DFT results

Within DFT-LDA, Co incorporated on the Al sublattice in Mg3GaAlN4 (Cc) (substitution level 1/4) (remark: doubtful: it includes the strain energy of another functional's geometry) is found to have a substitutional energy of 4.62 eV.
A neutral vacancy on the Hf sublattice in HfSe5 (Cmcm) (36-atom supercell, Hf-rich conditions) was studied in DFT-LDA (remark: doubtful: it includes the strain energy of another functional's geometry), where its formation energy E_f equals 6.64 eV.
The neutral Ni self-interstitial in HfNiAl5 (P4/mmm) (28-atom supercell, elemental reference states) was studied in DFT (PBEsol), where its formation energy E_f equals -0.66 eV.
Within HSE06 hybrid DFT, the PdCrO4(110) surface (I41md) (4.5 Å thick film) is found to have a calculated Eg^dir of 2.257 eV and a maximum atom-resolved spin moment of 0.000 Bohr magnetons.
Ba4PI5 (C2/m) was studied in r2SCAN meta-GGA, where its atomic volume equals 48.6 Å^3/atom.
Sn incorporated on the Al sublattice (3-fold site) in YAl3C3 (P63/mmc) (substitution level 1/18) was studied in MS-PBEl, where its calculated E_gap (HOMO-LUMO) equals 0.000 eV.
the CsTlCu2Cl4(100) surface (I222) (18.4 Å thick film) was studied in DFT-LDA, where its electron affinity equals 3.04 eV.
GeO2 (I4/m) was studied in HSE06 hybrid DFT, where its calculated largest spacing between adjacent energy levels near the Fermi level equals 4.972 eV and its calculated E_gap (HOMO-LUMO) equals 4.972 eV. Experimentally, GeO2 (rutile, P42/mnm) has a band gap of 4.68 eV (10 K, optical absorption).
Ta incorporated on the Ti sublattice in Ti2NbZn3 (P4/mmm) (substitution level 1/8) was studied in MACE-MPA-0 (machine-learned potential), where its substitutional energy equals 0.34 eV.
Within r2SCAN+rVV10, TaIr (I41/amd) is found to have a formation energy from the elements of -0.57 eV atom⁻¹.
SnSeS (Pc) was studied in rev-vdW-DF2, where its conduction-band effective mass equals 0.20 mₑ.
HfMoCN (P31m) was studied in MACE-MPA-0 (machine-learned potential), where its formation energy from the elements equals -0.46 eV atom⁻¹.